Computed values

Mg₃CdTe₄ (P-43m); Hartree-Fock; calculated smallest direct gap: 8.349 eV; vs experiment: Mg3CdTe4 (alloy, F-43m): band gap 2.8 eV (film)
Sr₂CaCo₃Si₆ (C2/m); GGA-PBEsol; density of states within about 0.4 eV of the Fermi level: 0.707 states/eV per atom; shear modulus (Hill average): 59.14 GPa; Young's modulus (Hill average): 146.7 GPa; Poisson's ratio (Hill average): 0.240; longitudinal speed of sound in a polycrystal: 6.277 km/s; transverse speed of sound in a polycrystal: 3.670 km/s
In₃GaP₃As (Amm2), +3% biaxial strain in the (001) plane; DFT-LDA; energy relative to the unstrained cell: 12.57 meV/atom; mean in-plane stress, positive in tension: 2.696 GPa
GaB₅P₆ (P31m); PBEsol+D3; formation energy: -0.3 eV per atom
FrKF₂ (R-3m); r²SCAN+D3(BJ); lowest optical phonon at the zone centre (negative if imaginary): 68.83 cm⁻¹; mean electronic relative permittivity: 2.288; long-wavelength refractive index (mean over directions): 1.513; birefringence (extraordinary less ordinary index): -0.033
Zr2Pt2SnSi (R3m), on the lattice of Zr2Pt2GeSi; HSEsol; calculated smallest direct gap: 1.896 eV
ZrVNb₂N₄ (Pmm2), on the lattice of ZrTaNb2N4; r²SCAN; electron-phonon coupling constant λ: 0.734; electrons' mean free path at 300 K: 2.147 nm
Ta₃AlC₂ MAX phase, +1% uniaxial strain along [1-100]; PET-OMAD-S (machine-learned potential); volume: 13 Å³ per atom; vs experiment: unstrained Ta3AlC2 (P63/mmc): volume 13.18 Å³/atom (293 K, diffraction)
C40 tungsten silicide, +1.6% uniaxial strain along [11-20]; r²SCAN; energy relative to the unstrained cell: 4.178 meV/atom; uniaxial stress, positive in tension: 6.168 GPa
Ti₂SbS (R3m); HSE; formation energy: -1.0 eV per atom
Cu₂CoBr₄ (I-42m); SevenNet-0 (machine-learned potential); elastic constant C44: 13.54 GPa; Poisson's ratio (Hill average): 0.339; longitudinal speed of sound in a polycrystal: 2.663 km/s; transverse speed of sound in a polycrystal: 1.315 km/s; elastic Debye temperature: 148.1 K
HgRh₂O₄ (Fd-3m); r²SCAN+D3(BJ)-ATM; volume: 12 Å³ per atom
MgZrCuAg (F-43m); mBEEF; volume: 17 Å³ per atom
MgCaS2 (R-3m); r²SCAN; formation energy: -2.0 eV per atom
Al2PSb (R3m); DFT-LDA; formation energy: -0.3 eV per atom
NiBi₂ (C2/m), at 1.5 GPa; r²SCAN; longest distance from Bi to its first shell of neighbours: 2.888 Å; change in volume: -3.087 %
Nb4TaTi3Si4 (C2/m); GGA-PBEsol; formation energy: -0.6 eV per atom
alpha-calcium difluoride, +3% biaxial strain in the (110) plane, other dimensions held; HSE; calculated band gap: 9.0 eV; vs experiment: unstrained CaF2 (fluorite, Fm-3m): band gap 12.0 eV
Ga3Al2AsSb4 (R3m), -0.8% uniaxial strain along [0001]; r²SCAN; lowest optical phonon at the zone centre (negative if imaginary): 35.55 cm⁻¹
rock salt scandium mononitride, +1.5% biaxial strain in the (110) plane; r²SCAN; energy relative to the unstrained cell: 7.768 meV/atom; mean in-plane stress, positive in tension: 7.121 GPa
Y₂AlGaW₂O₁₂ (P-3); r²SCAN+D3(BJ)-ATM (remark: doubtful); hole mass (harmonic mean over directions): 2.189 m_e
Zr₂MoAu (P4/mmm), +1.5% shear strain between [100] and [001]; GGA-PBEsol; density of states within about 0.2 eV of the Fermi level: 0.781 states/eV per atom; mean Fermi velocity: 3.936 10⁵ m/s; energy relative to the unstrained cell: 0.452 meV/atom; shear stress: 0.551 GPa
GaB₃As₃Sb (P3m1); SCAN; formation energy: 0.1 eV per atom
Ca₂AuB (R3m); HSE (remark: doubtful: it includes the strain energy of another functional's geometry); formation energy: -0.1 eV per atom